Simulation summary

DFT (PBE) gives Er2Co3Ga9 (space group #63) a V/N of 15.7 Å3/atom. DFT (PBEsol) gives HfZrO4 (space group Pc) (-0.5% biaxial strain in the (001) plane) a V/N of 11.0 Å3/atom. MACE-MPA-0 (machine-learned potential) gives PbSiGe2 (space group P3m1) a V/N of 26.6 Å3/atom. DFT-LDA gives Ti2Ni2GaP (space group #160) a V/N of 13.6 Å3/atom. AM05 gives B2 BeNi a V/N of 8.6 Å3/atom. DFT-LDA predicts that Zn3In2S6 (space group #156) has a V/N of 20.5 Å3/atom. In the lab, Zn3In2S6 (P3m1) shows a volume of 22.29 Å³/atom (diffraction). DFT (PBE) predicts that PtIr3GeSi3 (space group #6) has a V/N of 15.1 Å3/atom. DFT-LDA gives ordered Sn0.5Ge0.5Se (space group #123) a V/N of 23.4 Å3/atom. DFT (PBE) gives Ni3ZnB (space group #221) a V/N of 11.1 Å3/atom. MACE-MPA-0 (machine-learned potential) gives PdNi3GeSi (space group #51) a V/N of 12.6 Å3/atom. PET-OMAD-S (machine-learned potential) predicts that K2TaVO6 (space group Amm2) (-2.25% biaxial strain in the (001) plane) has a V/N of 11.9 Å3/atom. GFN1-xTB (tight binding) predicts that Al6P5As (space group #156) ((0001)-plane biaxial strain: +1%) has a V/N of 21.8 Å3/atom. PBE+U gives K2FeGe2O6 (space group #20) a V/N of 16.8 Å3/atom. DFT-LDA predicts that demicheleite-(Cl) (bismuth sulfide chloride) ((001)-plane biaxial strain: +1.5%) has a V/N of 23.8 Å3/atom. Measurements on unstrained BiSCl (Pnma) find a volume of 25.79 Å³/atom (diffraction). r2SCAN meta-GGA predicts that Hf2CuAl (space group P3m1) has a V/N of 18.3 Å3/atom. DFT (PBE) predicts that Pd5InSn (space group #160) has a V/N of 17.9 Å3/atom. DFT (PBEsol) predicts that In2PAs (space group R3m) (-3% biaxial strain in the (0001) plane) has a V/N of 25.7 Å3/atom. PBE+U gives gallium orthovanadate (GaVO4) (space group #152) a V/N of 17.2 Å3/atom. MACE-MPA-0 (machine-learned potential) gives ZrTiFe2H2 (space group #38) a V/N of 10.4 Å3/atom. DFT (PBEsol) predicts that LaGa2 (space group #191) has a V/N of 23.1 Å3/atom. When LaGa2 (P6/mmm) is measured, the volume is 23.72 Å³/atom (293 K, diffraction). GFN1-xTB (tight binding) predicts that AlB4N4P (space group #160) has a V/N of 8.2 Å3/atom. r2SCAN meta-GGA gives Au3CuSn4 (space group #12) ((001)-plane biaxial strain: -2%) a V/N of 21.6 Å3/atom. PBE+D3(BJ) gives Bi2Se3 (space group Pnma) (-4.5% biaxial strain in the (010) plane) a V/N of 26.0 Å3/atom. When unstrained Bi2Se3 (Pnma) is measured, the volume is 28.11 Å³/atom (diffraction). DFT-LDA gives ordered CdS0.25Se0.75 (space group #8) a V/N of 26.7 Å3/atom.